Simulation summary

Compound  Space group  measured  Theory  r2SCAN Reuss-averaged bulk modulus at 300 K [GPa]
Ir3Zr3Hf2N  #193  -  r2SCAN, Reuss's bound at 300 K  190.2
Ca2Pb  Pnma  -  r2SCAN, Reuss's bound at 300 K  28.6
AlMoSi  #153  -  r2SCAN, Reuss's bound at 300 K  182.6
SnPd6MgB  #216  -  r2SCAN, Reuss's bound at 300 K  147.4
merwinite (tricalcium magnesium disilicate)  -  -  r2SCAN, Reuss's bound at 300 K  105.1
Ni2LaP2  #139  -  r2SCAN, Reuss's bound at 300 K  102.3
monoclinic nickel diphosphide  -  -  r2SCAN, Reuss's bound at 300 K  99.3
BaB2C6  #42  -  r2SCAN, Reuss's bound at 300 K  92.4
HfTiRe2  Fm-3m  -  r2SCAN, Reuss's bound at 300 K  220
LuBa2KSi2O8  #15  -  r2SCAN, Reuss's bound at 300 K  83.1
DyPtGa  Pnma  -  r2SCAN, Reuss's bound at 300 K  117.3
InPd2Na  #139  -  r2SCAN, Reuss's bound at 300 K  86.5
B6O  R-3m  bulk modulus = 221 GPa (ceramic, 298 K, with <1% B2O3, extrapolated to zero porosity)  r2SCAN, Reuss's bound at 300 K  224.9
HoPd2Si2  I4/mmm  -  r2SCAN, Reuss's bound at 300 K  135.3
DyOsB2  Pnma  -  r2SCAN, Reuss's bound at 300 K  210.7
Ru2TiSi  Fm-3m  -  r2SCAN, Reuss's bound at 300 K  258
CaC2-type lanthanum dicarbide  -  bulk modulus = 76.3 GPa (tetragonal CaC2-type, 300 K, synchrotron powder XRD in diamond anvil cell)  r2SCAN, Reuss's bound at 300 K  89
Tc4LaCaSi4  #123  -  r2SCAN, Reuss's bound at 300 K  116.4
AgCaAs  #62  -  r2SCAN, Reuss's bound at 300 K  61.2
TmRu3B2  P6/mmm  -  r2SCAN, Reuss's bound at 300 K  230.8
Co3Nb5B10  #12  -  r2SCAN, Reuss's bound at 300 K  283
Tm2Zn17  R-3m  -  r2SCAN, Reuss's bound at 300 K  90.2
AlB2-type titanium diboride  -  bulk modulus = 240 GPa (hexagonal, from single-crystal elastic constants)  r2SCAN, Reuss's bound at 300 K  248
AuNi2Mg3H3  #47  -  r2SCAN, Reuss's bound at 300 K  84